First-principles data

The (010) surface of HfTiGe2 (Amm2) (3.8 Å film) was studied in PBEsol, where its density of states within about 0.2 eV of the Fermi level equals 1.246 states/eV per atom.
A Ti_Ta center in Ta₃CN₂ (R32) (1 in 12) was studied in r2SCAN+SOC (remark: doubtful: it includes the strain energy of another functional's geometry), where its substitution energy equals -0.1 eV.
A neutral V_Si center in silicon (Si) (32-atom cell, from the pure elements) was studied in spline MEAM (force field), where its formation energy equals 3.1 eV. As measured, Si (Fd-3m) has a vacancy formation energy of 3.85 eV (neutral vacancy).
A 2D sheet of HfZrSe₄ (C2/m) (1 layer) was studied in PET-MAD-S 1.6+D3(BJ) (machine-learned potential), where its formation energy equals -1.5 eV/atom.
The (100) surface of VMoNi4 (C2/m) (6.3 Å film) was studied in PBE, where its computed band gap equals 0.0 eV.
A neutral V_Hf center (site 3 of 3) in Hf₂TaNbC₄ (C2/m) (32-atom cell) was studied in r2SCAN, where its density of states within about 0.4 eV of the Fermi level equals 0.209 states/eV per atom.
Within r2SCAN, Ga substituting for Si in willemite-II Si3N4 (I-43d) (1 in 12) is found to have a net spin moment of the cell of 0.999 μB and a largest spin moment on one atom of 0.078 μB.
NaAgSc₂Te₂Se₂ (P4/mmm) was studied in PBE, where its volume equals 24 Å³/atom.
Within PBEsol, Pt₅NiSi₃(010) surface (Amm2) (11.3 Å film) is found to have a mean distance to the nearest neighbour of 2.371 Å, a distance between the film's outermost nuclei of 9.579 Å and a shortest distance between two atoms of 2.297 Å.
Ga₃AlSb₂As₂ (P4̄m2) was studied in PBEsol, where its lattice constant a equals 4.187 Å and its lattice constant c equals 11.79 Å.
MnPtSb (F-43m) was studied in LAK, where its density of states within about 0.4 eV of the Fermi level equals 0.306 states/eV per atom, its spin polarisation near the Fermi level equals 48.49 % and its largest spin moment on one atom equals 4.180 μB. In the lab, MnPtSb (F-43m) shows an ordered moment of 4.02 μB (for Mn, XMCD sum rules).
NiCu (P6̄m2) was studied in PBE (remark: doubtful), where its density of states within about 0.4 eV of the Fermi level equals 1.074 states/eV per atom.